In the lab, LuCo3B2 (P6/mmm) shows a volume of 10.77 Å³/atom (diffraction). hexagonal LuCo3B2 (P6/mmm) was studied in PBEsol, at 300 K with vibrations, where its atomic volume at 300 K with phonon contributions (PBEsol) equals 10.39 Å³/atom.

Ca3Zn5Ge (Imm2) was studied in PBEsol, at 300 K with vibrations, where its atomic volume at 300 K with phonon contributions (PBEsol) equals 20.41 Å³/atom.

Within PBEsol, at 300 K with vibrations, LT-TiPtGe is found to have an atomic volume at 300 K with phonon contributions (PBEsol) of 17.42 Å³/atom.

Experimentally, KBe2(BO3)F2 (R32) has a volume of 11.78 Å³/atom (diffraction). KBe2(BO3)F2 (R32) was studied in PBEsol, at 300 K with vibrations, where its atomic volume at 300 K with phonon contributions (PBEsol) equals 12.21 Å³/atom.

tetragonal Li3Ru6Zn2P6 (I4/mmm) was studied in PBEsol, at 300 K with vibrations, where its atomic volume at 300 K with phonon contributions (PBEsol) equals 14.63 Å³/atom.

LuPa2Sc2Pt5 (Cmcm) was studied in PBEsol, at 300 K with vibrations, where its atomic volume at 300 K with phonon contributions (PBEsol) equals 20.21 Å³/atom.

Within PBEsol, at 300 K with vibrations, RbSrBi (P4/nmm) is found to have an atomic volume at 300 K with phonon contributions (PBEsol) of 48.36 Å³/atom.

orthorhombic Y3Sc2Al5B20 (Cmmm) was studied in PBEsol, at 300 K with vibrations, where its atomic volume at 300 K with phonon contributions (PBEsol) equals 9.83 Å³/atom.